Calculated properties

According to r²SCAN, InN6Sc4Y in Cm (under +3.6% shear between [010] and [001]) (remark: without LO-TO splitting) has a highest zone-center phonon of 656 cm-1.

According to revTPSS, rock-salt SbY in Fm-3m (remark: without LO-TO splitting) has a highest zone-center phonon of 168 cm-1.

At the GGA-PBEsol level, ordered Hg0.5Zn0.5S in P63mc (remark: without LO-TO splitting) shows a highest zone-center phonon of 330 cm-1.

At the PET-OMat-S (machine-learned potential) level, C2MoSi in P63mc (remark: without LO-TO splitting) shows a highest zone-center phonon of 782 cm-1.

At the MACE-MPA-0 (machine-learned potential) level, SnPbSi2O8 in Imm2 (remark: without LO-TO splitting) shows a highest zone-center phonon of 789 cm-1.

According to GGA-PBE, Cl2Mg in P42/mnm (remark: without LO-TO splitting) has a highest zone-center phonon of 308 cm-1.

According to GGA-PBEsol, B6La in Pm-3m (remark: without LO-TO splitting) has a highest zone-center phonon of 1294 cm-1. When it is measured, the highest zone-centre phonon is 1234 cm⁻¹ (powder, Raman scattering).

At the GGA-PBE level, an atomically thin sheet of SnTe2Zn (ε_biax = +3% in plane) (remark: without LO-TO splitting) shows a highest zone-center phonon of 179 cm-1.

According to PBE+D3(BJ), WMoS3Te in P3m1 (+1.5% biaxial strain in the (0001) plane) (remark: without LO-TO splitting) has a highest zone-center phonon of 441 cm-1.

At the SevenNet-l3i5 (machine-learned potential) level, LuNbO4 in P21 (remark: without LO-TO splitting) shows a highest zone-center phonon of 742 cm-1.

According to SevenNet-l3i5 (machine-learned potential), BBiInPd6 in P-6 (remark: without LO-TO splitting) has a highest zone-center phonon of 396 cm-1.

According to PET-OMat-S (machine-learned potential), IrNi4Si10 in Immm (remark: without LO-TO splitting) has a highest zone-center phonon of 405 cm-1.

At the LDA level, F3Hg3N in Pm-3m (remark: doubtful; without LO-TO splitting) shows a highest zone-center phonon of 333 cm-1.

According to PET-OMat-S+D3(BJ) (machine-learned potential), Sb3ScSe4Te2 in R3m (remark: without LO-TO splitting) has a highest zone-center phonon of 255 cm-1.

According to MACE-MPA-0 (machine-learned potential), CrMo2N4V in P-6m2 (remark: without LO-TO splitting) has a highest zone-center phonon of 562 cm-1.

According to rev-vdW-DF2, ordered Ti0.5Zr0.5C in P4/mmm (remark: without LO-TO splitting) has a highest zone-center phonon of 639 cm-1.

According to CHGNet 0.3.0+D3(BJ) (machine-learned potential), diamond (C) (remark: without LO-TO splitting) has a highest zone-center phonon of 1030 cm-1. As measured, it has a highest zone-centre phonon of 1332 cm⁻¹ (diamond, single crystal, T2g, Raman).

According to PET-OMAD-S (machine-learned potential), tiemannite (HgSe) (remark: without LO-TO splitting) has a highest zone-center phonon of 125 cm-1. In the lab, HgSe (F-43m) shows a highest zone-centre phonon of 133 cm⁻¹ (90 K, Raman scattering).

At the PET-OMat-S (machine-learned potential) level, Lu2Ru3Si5 in Ibam (remark: without LO-TO splitting) shows a highest zone-center phonon of 457 cm-1.

According to MACE-MPA-0 (machine-learned potential), BaIn2PSb in P63mc (remark: without LO-TO splitting) has a highest zone-center phonon of 197 cm-1.

At the GGA-PBEsol level, C2SiTi in R3m (under uniaxial strain of +1.6% in the [0001] direction) (remark: without LO-TO splitting) shows a highest zone-center phonon of 735 cm-1.

At the MACE-MPA-0 (machine-learned potential) level, Mg4O8SiSn in C2/m (remark: without LO-TO splitting) shows a highest zone-center phonon of 660 cm-1.

At the SevenNet-l3i5 (machine-learned potential) level, Ge3LiP3 in Pmc21 (remark: without LO-TO splitting) shows a highest zone-center phonon of 366 cm-1.

According to GGA-PBE, RuCoAl2 in Fm-3m (remark: without LO-TO splitting) has a highest zone-center phonon of 343 cm-1.

At the PBE+D3(BJ) level, CdHgSTe in P3m1 (under uniaxial strain of +0.5% in the [0001] direction) (remark: without LO-TO splitting) shows a highest zone-center phonon of 253 cm-1.

At the GGA-PBEsol level, ordered Mg0.75Zn0.25O in Pm-3m (at p = 5 GPa) (remark: without LO-TO splitting) shows a highest zone-center phonon of 537 cm-1.

At the MACE-MPA-0 (machine-learned potential) level, Ge2O6SnZr in P4/mmm (remark: without LO-TO splitting) shows a highest zone-center phonon of 839 cm-1.

At the PET-OMAD-S (machine-learned potential) level, ordered Ta0.5Nb0.5C in P-6m2 (cell parameters taken from TaNbN2) (remark: without LO-TO splitting) shows a highest zone-center phonon of 769 cm-1.

At the RPBE level, GeS in R3m (-1.5% (0001) biaxial strain) (remark: doubtful: it relaxed to a cell whose proportions differ from the given one's by over 8%; without LO-TO splitting) shows a highest zone-center phonon of 241 cm-1.

At the r²SCAN level, ordered Cs0.5Rb0.5Br in P-3m1 (remark: without LO-TO splitting) shows a highest zone-center phonon of 90 cm-1.

At the GGA-PBE level, an atomically thin sheet of Se2Ta (uniaxially strained by -0.75% along a shortest lattice vector) (remark: without LO-TO splitting) shows a highest zone-center phonon of 253 cm-1.

At the SevenNet-0 (machine-learned potential) level, Nb2CSi in R-3m (remark: without LO-TO splitting) shows a highest zone-center phonon of 570 cm-1.